Simulation summary

K4TeI2 (space group P-3m1) was studied in HSE06, where its calculated least direct gap equals 3.38 eV.
Experimentally, GeS (Pnma) has a smallest direct gap of 1.59 eV (single crystal, 295 K, photoreflectance). Within HSE06, germanium monosulfide (GeS) (space group Pca2_1) is found to have a calculated least direct gap of 1.27 eV.
Within HSE06, lanarkite-type Pb2O(SeO4) is found to have a calculated least direct gap of 4.02 eV.
Within HSE06, InGa2AlAs4 (space group Pmn2_1) is found to have a calculated least direct gap of 1.42 eV.
Within HSE06, Rb2Si5O11 (space group C2) is found to have a calculated least direct gap of 6.09 eV.
Li2SiTe3 (space group Cmc2_1) was studied in HSE06, where its calculated least direct gap equals 2.28 eV.
CmZnAsO (space group P4/nmm) was studied in r2SCAN, where its calculated least direct gap equals 1.20 eV.
Experimentally, GeSe (Pnma) has a smallest direct gap of 1.15 eV (single crystal, room-temperature absorption). Within HSE06, alpha-germanium selenide (space group Pnma) is found to have a calculated least direct gap of 0.37 eV.